Calculated properties

We ran r2SCAN on FeCrNaAs₂ (I4̄m2, No. 119) and found that its volume is 19 Å³ per atom.

When Na₃O₃N (Amm2, No. 38) is calculated with r2SCAN, the volume is 14 Å³ per atom.

When Ta2MoH2 (C2/m) is calculated with r2SCAN, the volume is 11 Å³ per atom.

Experimentally, UIr3 (Pm-3m) has a volume of 16.28 Å³/atom (diffraction). When UIr3 (Pm-3m) is calculated with PBEsol, the volume is 16 Å³ per atom.

We ran r2SCAN on LiICl₆ (R3̄, No. 148) and found that its volume is 25 Å³ per atom.

We ran r2SCAN+rVV10 on ScTlSe₂ (R3̄m, No. 166) and found that its volume is 26 Å³ per atom.

We ran r2SCAN on ZnPtSc (Cmcm, No. 63) and found that its volume is 17 Å³ per atom.

When Mg₂NCl (magnesium nitride chloride) (R3̄m, No. 166) is calculated with PBE, the volume is 14 Å³ per atom.

We ran r2SCAN on GaScF₆ (R3̄, No. 148) and found that its volume is 13 Å³ per atom.

We ran r2SCAN+rVV10 on Mo₃AgSe₃ (Imma, No. 74) and found that its volume is 20 Å³ per atom.

When Li2RhP2 (Cmce) is calculated with r2SCAN, the volume is 15 Å³ per atom.

We ran PBEsol on CrWP₂ (P6₃/mmc, No. 194) and found that its volume is 13 Å³ per atom.